{"compound": "LiTiHf2O6", "space_group": "I4/m, tetragonal", "method": "DFT-LDA", "mean density of states in a window of roughly ±0.2 eV centred on EF [states/eV per atom]": 0.404}
{"compound": "Ba2CdF6", "space_group": "I4/mmm, tetragonal", "system": "constrained to the Ba2CoF6 lattice", "method": "r2SCAN meta-GGA", "average nearest-neighbor distance ⟨dNN⟩ [Å]": 2.302, "mean distance between the cadmium site and the 6 closest atoms [Å]": 2.097}
{"compound": "ordered Hg0.5Cd0.5Te0.5Se0.5", "space_group": "P4/mmm, tetragonal", "method": "r2SCAN meta-GGA", "cell volume per atom [Å^3/atom]": 25.9}
{"compound": "Sr2CdAg4Ga3", "space_group": "P-4m2, tetragonal", "method": "DFT (PBEsol)", "589 nm reflectivity [%]": 76.05, "refractive index at 589 nm": 1.156, "absorption index k at 589 nm": 3.828, "refractive index at 193 nm": 0.850, "absorption index k at 193 nm": 1.655}
{"compound": "CaSnAs2O8", "space_group": "C2/m, monoclinic", "method": "HSE06 hybrid DFT", "calculated E_gap [eV]": 4.22}
{"compound": "BaVO3", "space_group": "P2_1/m, monoclinic", "method": "MACE-MPA-0 (machine-learned potential)", "incompressibility [GPa]": 56}
{"compound": "CBr3F3Ge", "space_group": "C2/m, monoclinic", "system": "external pressure of 4 GPa", "method": "HSE06+D3", "cell volume per atom [Å^3/atom]": 19.8}
{"compound": "NaCd2InSe4", "space_group": "I-42m, tetragonal", "method": "DFT (PBEsol)", "electron band mass [m_0]": 0.11}
{"compound": "Sr2MgAl3", "space_group": "Cm, monoclinic", "method": "vdW-DF3-opt1", "formation energy per atom [eV/atom]": -0.26}
{"compound": "yttrium tantalate", "space_group": "P-4m2, tetragonal", "system": "constrained to the BiTaO4 lattice", "method": "mBJ", "direction-averaged hole mass mh (harmonic mean) [m_0]": 2.056}
{"compound": "ordered InZrSe1.5S1.5", "space_group": "Pm, monoclinic", "method": "r2SCAN meta-GGA", "mean distance between the indium site and the 6 closest atoms [Å]": 2.760}
{"compound": "Nb5Te4", "space_group": "I4/m, tetragonal", "system": "uniaxial strain ε = +3% along [001]", "method": "DFT (PBEsol)", "cell volume per atom [Å^3/atom]": 21.4, "lab value": "unstrained Nb5Te4 (I4/m): volume 21.63 Å³/atom (diffraction)"}
{"compound": "Sc3VO6", "space_group": "R3", "method": "r2SCAN meta-GGA", "589 nm reflectivity [%]": 16.96, "refractive index at 589 nm": 2.399, "refractive index at 193 nm": 2.572}
{"compound": "Ti3Cu", "space_group": "Pm-3m, cubic", "method": "MACE-MPA-0 (machine-learned potential)", "remark": "without LO-TO splitting", "top zone-centre optical mode [1/cm]": 226}
{"compound": "ULa2O6", "space_group": "P-3m1", "method": "DFT (PBEsol)", "direction-averaged hole mass mh (harmonic mean) [m_0]": 1.610, "G_Hill [GPa]": 53.65, "E_Hill [GPa]": 143.2, "elastic stiffness c11 [GPa]": 233.1, "elastic stiffness c12 [GPa]": 141.8}
{"compound": "TiCo5Al4", "space_group": "P4/mmm", "system": "+3% uniaxial strain along [110]", "method": "r2SCAN meta-GGA", "mean density of states in a window of roughly ±0.2 eV centred on EF [states/eV per atom]": 0.406, "degree of spin polarisation around EF [%]": 56.94, "maximum spin magnetic moment on a single atom [Bohr magnetons]": 0.706}
{"compound": "Fe6InSi", "space_group": "P-6m2", "method": "PET-OMat-S (machine-learned potential)", "remark": "without LO-TO splitting", "top zone-centre optical mode [1/cm]": 299}
{"compound": "ZnGa2SnN4", "space_group": "Pm, monoclinic", "method": "DFT (PBEsol)", "remark": "doubtful: the gap is so narrow that the bands may be inverted", "direction-averaged hole mass mh (harmonic mean) [m_0]": 0.179}
{"compound": "La2Rh4FeP3", "space_group": "P-4m2, tetragonal", "method": "HSE03", "mean density of states in a window of roughly ±0.2 eV centred on EF [states/eV per atom]": 0.350, "degree of spin polarisation around EF [%]": -30.81, "maximum spin magnetic moment on a single atom [Bohr magnetons]": 3.290}
{"compound": "nickel titanate", "space_group": "R32, rhombohedral", "system": "biaxial ε∥ = -1.5%, (0001) plane", "method": "r2SCAN meta-GGA", "remark": "not the ground state", "cell volume per atom [Å^3/atom]": 9.8, "lab value": "unstrained NiTiO3 (R-3): volume 10.08 Å³/atom (diffraction)"}
{"compound": "SnGeSc4Te8", "space_group": "R3m", "method": "DFT-LDA", "remark": "doubtful: it includes the strain energy of another functional's geometry", "formation energy per atom [eV/atom]": -0.81}
{"compound": "Na2CuBr4", "space_group": "Cmmm, orthorhombic", "method": "PBEsol+SOC", "calculated E_gap [eV]": 0.00}
{"compound": "Cd3ZnSe4", "space_group": "P-43m", "method": "DFT-LDA", "electron band mass [m_0]": 0.04}
{"compound": "MoCoPt2", "space_group": "Pmm2, orthorhombic", "system": "parallel magnetic moments", "method": "WC", "net magnetization [μ_B/atom]": 0.49}